Computed values

AM05 predicts that trigonal C2HfSi [P3m1, no. 156] has a computed min. direct gap of 1.105 eV. GGA-PBEsol gives CuAu-I-type GaSb0.5As0.5 (4 GPa) (remark: doubtful: the gap is so narrow that the bands may be crossed or inverted) a computed min. direct gap of 0.103 eV. In the lab, GaSb0.5As0.5 (alloy, F-43m) at ambient pressure shows a band gap of 0.81 eV. HSE06@PBE gives monoclinic ordered Ge1.5Si1.5N4 [Pm, no. 6] a computed min. direct gap of 4.661 eV. GGA-PBE gives ZrSiC2 [P63mc] (+3% biaxial strain in the (0001) plane, other dimensions held) a computed min. direct gap of 1.010 eV. HSEsol gives monoclinic ordered Sc0.375In0.25Al0.375N [Cm, no. 8] (ordered Cm structure with 50% unlike-atom pairs) a computed min. direct gap of 2.824 eV. LDA+U predicts that tetragonal CuNaO8Re2 [I-4, no. 82] has a computed min. direct gap of 2.584 eV. r2SCAN+D4 predicts that cadmium(II) telluride (CdTe) has a computed min. direct gap of 1.067 eV. When CdTe (F-43m) is measured, the band gap is 1.56 eV (0 K). GGA-PBEsol gives LiTaO3 [R-3c] (+3% biaxial strain in the (0001) plane) a computed min. direct gap of 3.124 eV. Experiment gives unstrained LiTaO3 (R3c) a smallest direct gap of 4.9 eV (298 K). HSE03 gives cubic dipotassium sodium aluminum hexafluoride (K2NaAlF6) [Fm-3m, no. 225] ((111) in-plane biaxial strain of -1%) a computed min. direct gap of 9.185 eV. GW (G0W0@PBE) gives α-tungstia [P4/nmm, no. 129] a computed min. direct gap of 1.129 eV. In the lab, WO3 (P21/c) shows a smallest direct gap of 3.5 eV (direct optical gap, photoelectrochemical). HSE gives trigonal ClPZn2 [P3m1, no. 156] ((0001) biaxial strain, ε∥ = +3%, ε⊥ = 0) a computed min. direct gap of 0.560 eV. GGA-PBEsol gives orthorhombic Ag6Cl5I [Cmmm, no. 65] (at the lattice parameters of Na6Cl5I) a computed min. direct gap of 1.969 eV. GGA-PBEsol gives orthorhombic AlAs3Ba3 [Cmce, no. 64] ((001) in-plane biaxial strain of +3%) a computed min. direct gap of 0.587 eV. PBE+D3(BJ) predicts that monoclinic BiSbSeTe2 [Cm, no. 8] ((001) biaxial strain, ε∥ = +3%, ε⊥ = 0) has a computed min. direct gap of 0.205 eV. HSE06@PBE gives trigonal Ca3I8Sn [P3m1, no. 156] ((0001) in-plane biaxial strain of -0.5%) a computed min. direct gap of 2.867 eV. DFT-LDA predicts that monoclinic BiGaSe2Te [Cm, no. 8] has a computed min. direct gap of 0.526 eV. HSE06@PBE gives orthorhombic GeO6Si2 [C222, no. 21] (-0.8% axial strain in the [100] direction) a computed min. direct gap of 6.438 eV. r²SCAN predicts that trigonal ordered Mg0.5Zn0.5S0.75Se0.25 [P3m1, no. 156] ((10-10) in-plane biaxial strain of +0.8%) has a computed min. direct gap of 2.547 eV. HSE predicts that orthorhombic ordered W0.25Mo0.75SeTe [Imm2, no. 44] has a computed min. direct gap of 1.347 eV. vdW-DF-cx gives 6H-SiC [P63mc] (started as P63mc (form 1)) a computed min. direct gap of 3.094 eV. Experimentally, SiC (cubic, F-43m) has a smallest direct gap of 6.0 eV (300 K). DFT-LDA predicts that monoclinic ordered Mg0.5Zn0.5O [Pm, no. 6] ((001) in-plane biaxial strain of +1%) has a computed min. direct gap of 2.215 eV. As measured, Mg0.5Zn0.5O (alloy, P63mc) has a band gap of 4.5 eV (film). HSE06@PBE predicts that monoclinic ordered WS0.75Se1.25 [Cm, no. 8] ((100) in-plane biaxial strain of +0.75%) has a computed min. direct gap of 1.758 eV. HSE predicts that tetragonal ordered Ba0.5Sr0.5Ti0.5Hf0.5O3 [I-4, no. 82] ((110) in-plane biaxial strain of +2%) has a computed min. direct gap of 4.011 eV. HSE predicts that rhombohedral BiO3Sc [R3c, no. 161] has a computed min. direct gap of 4.362 eV.